Computed values

Compound, Space group, System, Method, Average volume per atom [A^3/atom], observed
CuAu-ordered copper aluminium diselenide, -, -0.8% strain applied along the [110] axis, PET-MAD-S 1.6+D3(BJ) (machine-learned potential), 21.1, unstrained CuAlSe2 (I-42d): volume 21.54 Å³/atom (diffraction)
Lu4CS3, "I4/mmm, no. 139", -, r2SCAN, 18.4, -
AlB2N3, "Cmc2_1, no. 36", under 12 GPa, PET-MAD-S 1.6 (machine-learned potential), 6.9, -
HfTeH2, "Pmn2_1, no. 31", -, PBEsol, 13.3, -
MgO2, Pa-3, -1.5% uniaxial strain along [001], HSE06, 9.3, -
Ga5Al3Sb8, R3m, -, HSE06, 29.1, -
CaHfNbIr2, I-4m2, -, revTPSS, 20.9, -
lithium metaaluminate, "I-42d, no. 122", -, PET-OMat-S+D3(BJ) (machine-learned potential), 10.0, "LiAlO2 (P41212): volume 10.43 Å³/atom (345 K, diffraction)"
InN, P-6m2, -, LDA, 12.9, InN (P63mc): volume 15.39 Å³/atom (diffraction)
Ti2NiB2, "Cmmm, no. 65", -, HSE06, 10.4, -
Ag2Al2SSe3, "C2, no. 5", -, OFR2, 23.1, -
In2PBi, I-42d, -, B3LYP, 33.0, -
LiO2, P21/c, -, HSE06, 9.9, LiO2 (Fm-3m): volume 8.59 Å³/atom (diffraction)
HfPdAgZn, F-43m, -, r2SCAN, 16.7, -
SnPb4SeTe4, C2/m, -1% uniaxial strain along [001], GFN1-xTB (tight binding), 28.1, -
ScZr2Al, "I4/mmm, no. 139", -, r²SCAN+SOC, 21.1, -